Calculated properties

HSE06+D3(BJ) run on BiSCl (space group P3m1) finished: calculated electronic band gap = 2.29 eV; vs expt.: BiSCl (Pnma): band gap 1.89 eV (experimental value quoted from Springer Materials)
PBEsol run on monoclinic Ti2Pt3 intermetallic (space group C2/m) finished: elastic Debye temperature θ_D = 324.3 K
SevenNet-0 (machine-learned potential) run on rhombohedral Ag8SeF6 (space group R-3) finished: elastic stiffness constant C44 = 17.15 GPa, Poisson's ratio (Hill) = 0.393, longitudinal sound velocity v_l (polycrystalline) = 3.063 km/s, aggregate shear-wave velocity V_S = 1.285 km/s, elastic Debye temperature θ_D = 171.9 K
r²SCAN+rVV10 run on GeTiO3 (space group P21/m) finished: theoretical density = 4.218 g/cm³, average nearest-neighbor distance ⟨d_NN⟩ = 1.831 angstrom, lattice parameter a = 6.160 angstrom, b-axis lattice constant = 3.491 angstrom, lattice constant c = 6.831 angstrom, lattice parameter β (conventional cell) = 115.4 degrees
PET-OMAD-S (machine-learned potential) run on YPd2Sn (space group Fm-3m), at 2.5 GPa finished: lowest optical-branch frequency at the BZ center (negative for an imaginary mode) = 76.83 cm-1
PBEsol run on tetragonal magnesium zinc telluride (Mg3Zn2Te5) (space group I-4m2) finished: atomic volume = 31.2 Å³ per atom
PBEsol run on trigonal Ge2BO3Br (space group P321) finished: elastic Debye temperature θ_D = 296.2 K
PBEsol run on CuInSe2 (space group I-42m) finished: directionally averaged hole effective mass (harmonic mean) = 2.012 m_e, Hill-averaged shear modulus G_H = 8.78 GPa, VRH-averaged elastic modulus E = 23.22 GPa, elastic stiffness constant C11 = 34.72 GPa, elastic stiffness constant C12 = 27.60 GPa, elastic stiffness constant C13 = 11.43 GPa; vs expt.: CuInSe2 (I-42d): shear modulus 21.81 GPa (polycrystal, 295 K, from pulse-echo speeds of sound); CuInSe2 (chalcopyrite, I-42d): hole mass 0.71 m_e (300 K), Young's modulus 68.8 GPa (ultrasound)
MACE-MPA-0+D3(BJ) (machine-learned potential) run on tetragonal silver manganese indium telluride (AgMn2InTe4) (space group I-42m), +1.5% biaxial strain in the (001) plane finished: E_strain = 1.307 meV/atom, mean in-plane stress σ_∥ (positive = tensile) = 0.419 GPa
r2SCAN run on monoclinic Bi2ScO4F (space group C2/m), on the lattice of Bi2TlO4F finished: lowest optical-branch frequency at the BZ center (negative for an imaginary mode) = -42.63 cm-1, mean high-frequency relative permittivity = 5.417, isotropically averaged refractive index n(λ → ∞) = 2.327
r²SCAN+D3(BJ)-ATM run on zinc aluminate spinel (space group Fd-3m), -1% biaxial strain in the (110) plane finished: static k value = 8.3; vs expt.: unstrained ZnAl2O4 (spinel, Fd-3m): static permittivity 8.71 (microwave frequency, transparent SPS ceramic)
r2SCAN run on monoclinic Cd2V2O7 (cadmium pyrovanadate) (space group C2/m) finished: atomic volume = 14.2 Å³ per atom; vs expt.: Cd2V2O7 (P-1): volume 12.79 Å³/atom (296 K, diffraction)
LAK run on ZnZr (space group P-3m1) finished: near-Fermi-level density of states (DOS, window half-width ≈ 0.2 eV) = 0.743 states/eV per atom, Fermi velocity averaged over the Fermi surface = 3.262 10⁵ m/s
HSE06 run on RbMgP (space group P4/nmm) finished: calculated electronic band gap = 2.31 eV
HSE06 run on rhombohedral niobium boride (Nb2B) (space group R3m), on the lattice of Zr2B finished: calculated electronic band gap = 0.00 eV
HSE06 run on tetragonal potassium oxide (KO8) (space group I4mm) finished: near-Fermi-level density of states (DOS, window half-width ≈ 0.2 eV) = 0.395 states/eV per atom